DFT results

- LiF [Fm-3m, no. 225]: PBEsol cell volume per atom 8.0 Å³/atom [measured: volume 8.17 Å³/atom (diffraction)]
- zinc-blende ZnSe, at a pressure of 4 GPa: PET-OMat-S (machine-learned potential) cell volume per atom 22.2 Å³/atom [measured: ZnSe (F-43m) at ambient pressure: volume 22.55 Å³/atom (diffraction)]